We ran DFT (r2SCAN) on HfZr4N (C2/c) and found that its V/N is 19.9 A^3/atom.
We ran HSE06+D3 on stibioclaudetite (SbAsO3) and found that its V/N is 15.5 A^3/atom. Measurements on it find a volume of 16.33 Å³/atom (diffraction).